Computed values

Q: What does GW (G0W0@PBE) give for ordered Ga0.5Al0.5As0.5Sb0.5 [P3m1]?
A: The calculated Eg^dir is 0.828 eV.

Task: estimate the PET-OMAD-S (machine-learned potential) result for GeSi4C5 [R3m] (remark: without LO-TO splitting).
Answer: maximum zone-center phonon frequency (no LO-TO splitting) 897 cm⁻¹

Q: What does HSE06@PBE give for Ba2ZrPbO6 [Fm-3m] (biaxially strained by +1% in the (111) plane)?
A: The calculated band gap is 3.89 eV.

Q: What does PBE+D3(BJ) give for W2Mo2Se7Te [P3m1] (-1.5% biaxial strain in the (0001) plane)?
A: The calculated Eg^dir is 1.222 eV.

Task: estimate the PBEsol+U result for SrCeO3 [P3m1] (-1% biaxial strain in the (0001) plane) (remark: doubtful).
Answer: electron band mass 6.86 mₑ

Q: What does SCAN give for SnSi6Ge7 [R3] (biaxially strained by +1.6% in the (0001) plane)?
A: The hole effective mass (harmonic mean over directions) is 0.136 mₑ.

Task: estimate the SevenNet-0 (machine-learned potential) result for ScLuSi2O7 [C2].
Answer: atomic volume 12.2 A^3/atom

Task: estimate the PBE result for HfSn3O8 [P-4m2] (at 4 GPa).
Answer: relative volume change -2.613 %

Q: What does LDA give for Co5Cu3 [Fmm2]?
A: The magnetic moment is 0.95 μB/atom.

Task: estimate the r2SCAN result for Ag2PbGeTe4 [Ama2] (biaxially strained by -2.4% in the (001) plane).
Answer: atomic volume 31.0 A^3/atom

Q: What does MACE-MPA-0 (machine-learned potential) give for LaScTa2O8 [P2]?
A: The bulk modulus is 137 GPa.

Task: estimate the PBEsol result for GeTi3C3Sn [Pm] (remark: doubtful).
Answer: density of electronic states g(E) within roughly 0.2 eV on either side of the Fermi level 0.223 states/eV per atom

Task: estimate the LDA result for ordered ZnGe0.5Si0.5N2 [Pc].
Answer: calculated band gap 2.77 eV

Q: What does PBEsol give for a 2D slab of FeI2 (-2% uniaxial strain along the shortest lattice vector)?
A: The density of electronic states g(E) within roughly 0.2 eV on either side of the Fermi level is 1.122 states/eV per atom, the spin polarization near the Fermi level is -95.42 %, the largest local magnetic moment (spin contribution) is 3.351 μ_B, the strain energy is 2.141 meV/atom and the uniaxial stress (tension positive) is -0.789 N/m.

Task: estimate the PBE+D3(BJ) result for Cd2MgS2Se [P3m1].
Answer: E_form -0.90 eV/atom

Q: What does r2SCAN+D3(BJ) give for ScNbSe2Te2 [P-6m2]?
A: The atomic volume is 25.9 A^3/atom.

Q: What does PET-OMAD-S (machine-learned potential) give for CdAs [Fm-3m]?
A: The atomic volume is 21.6 A^3/atom.

Q: What does r2SCAN give for hexagonal-diamond Ge [P6_3/mmc] (biaxially strained by +2.4% in the (10-10) plane)?
A: The strain energy is 13.61 meV/atom and the average in-plane stress (σxx + σyy)/2 (tensile > 0) is 3.724 GPa.

Q: What does HSE06 give for HfNbVMoO8 [Pmmm]?
A: The largest local magnetic moment (spin contribution) is 1.485 μ_B.

Q: What does PBEsol give for Ta6NbC7 [R-3m] (at 12 GPa)?
A: The density of electronic states g(E) within roughly 0.4 eV on either side of the Fermi level is 0.302 states/eV per atom.

Q: What does r2SCAN give for Cd2HfSnO6 [R3] (constrained to the Zn2HfSnO6 lattice)?
A: The calculated band gap is 3.18 eV.

Q: What does LDA give for NaTaSO2 [P4/mmm] (biaxially strained by +2% in the (110) plane)?
A: The strain along the (110) plane normal is -1.303 %.

Q: What does PBEsol give for Pd4Au3Ag2In3 [P-3m1] (at 3 GPa)?
A: The density of electronic states g(E) within roughly 0.4 eV on either side of the Fermi level is 0.327 states/eV per atom.

Task: estimate the r2SCAN result for CdNi3O4 [P1].
Answer: largest local magnetic moment (spin contribution) 1.370 μ_B

Q: What does PET-OMAD-S (machine-learned potential) give for Ir3AgCu4Al8 [Cm] (+0.5% biaxial strain in the (100) plane)?
A: The strain energy is 0.574 meV/atom and the average in-plane stress (σxx + σyy)/2 (tensile > 0) is 1.250 GPa.

As measured, Mg (P63/mmc) has a density of 1.74 g/cm³ (hex) and a = 3.21 Å (hex).
Task: estimate the PBEsol result for hcp Mg [P6_3/mmc].
Answer: calculated density 1.795 g/cm3, mean nearest-neighbour (NN) spacing 3.168 angstrom, a-axis length 3.169 angstrom, cell length c 5.171 angstrom and minimum Mg–neighbor distance d_min 3.168 angstrom

Task: estimate the PBE result for MgZnZr4O10 [Amm2].
Answer: atomic volume 13.8 A^3/atom

Task: estimate the PBE+U result for BaSrNi3F10 [C2/m].
Answer: largest local magnetic moment (spin contribution) 1.840 μ_B

Task: estimate the HSE06 result for YGdCuO4 [Cmcm].
Answer: magnetic moment 1.00 μB/atom

Task: estimate the PBE+D3(BJ) result for InTe [P6_3/mmc].
Answer: elastic constant C33 37.48 GPa, elastic constant C44 9.54 GPa and ν (Hill average) 0.261

Q: What does r2SCAN give for CoZnTe2 [P-4m2] (biaxially strained by +3% in the (001) plane)?
A: The largest local magnetic moment (spin contribution) is 2.118 μ_B.

Measurements on Si0.5Ge0.5 (diamond-type random alloy, Fd-3m) find a highest zone-centre phonon of 490 cm⁻¹ (film, 300 K, Raman scattering).
Q: What does Tersoff (force field) give for ordered Si0.5Ge0.5 [Pmma] (at 1.5 GPa) (remark: without LO-TO splitting)?
A: The maximum zone-center phonon frequency (no LO-TO splitting) is 524 cm⁻¹.